Calculated properties

Q: What does DFT-HSE06 give for Cu2 In1 Te4 Y1 [P2/m]?
A: The calculated band gap is 0.56 eV.

Q: What does DFT-r2SCAN give for Hf1 Ru1 Ta6 [Fmmm]?
A: The calculated band gap is 0.00 eV.

Q: What does HISS give for Ir4 Sc1 Ti2 V2 Y1 [C222]?
A: The calculated band gap is 0.00 eV.

Task: estimate the HSE06+D3(BJ) result for Sb2Ga2Se3Te3 [P2/m] (+5.4% shear strain between [010] and [100]).
Answer: calculated band gap 0.00 eV

Q: What does HISS give for Ag1 Ga2 Mg6 [P6̄2m]?
A: The calculated band gap is 0.00 eV.

Task: estimate the DD-RSH-CAM result for ordered Mg₀.₂₅Hg₀.₅Zn₀.₂₅Te [P4̄m2] (+0.5% strain applied along the [001] axis).
Answer: calculated band gap 1.30 eV

Q: What does DFT-PBEsol give for Al1 B5 N4 P2 [R3] (under biaxial strain of +1% in the (0001) plane, other dimensions fixed)?
A: The calculated band gap is 2.27 eV.

In experiments on unstrained GeS (Pnma), the band gap is 1.59 eV (single crystal, room-temperature absorption).
Q: What does DFT (LDA) give for alpha-GeS (+1.8% shear, axes [100] and [010])?
A: The calculated band gap is 0.98 eV.

Q: What does rVV10 give for CH4N2O [P21212] (at 0.5 GPa)?
A: The calculated band gap is 5.11 eV.

Experiment gives MgF2 (P42/mnm) a band gap of 12.4 eV (reflectance).
Q: What does optB88-vdW give for rutile MgF₂ [P4₂/mnm]?
A: The calculated band gap is 6.82 eV.

Q: What does DFT-r2SCAN give for Cu1 Ge1 V2 [Ama2]?
A: The calculated band gap is 0.00 eV.

Task: estimate the HSEsol result for Ag4Hf2Se5S [Pm].
Answer: calculated band gap 1.47 eV

Q: What does DFT-HSE06 give for Ag3 Cd1 [P6₃/mmc] (ε_biax = -1.5% in the (0001) plane)?
A: The calculated band gap is 0.00 eV.

Task: estimate the HSEsol result for Ti5Al11 [P4mm] (+1.2% uniaxial strain along [110]).
Answer: calculated band gap 0.00 eV

Task: estimate the mBEEF result for Al4 Ce1 Ge2 Ir1 [P4/mmm].
Answer: calculated band gap 0.00 eV

Task: estimate the LAK result for Hf1 Ni1 Si4 Zr2 [Pm] (in the unit cell of HfTi₂NiSi₄).
Answer: calculated band gap 0.00 eV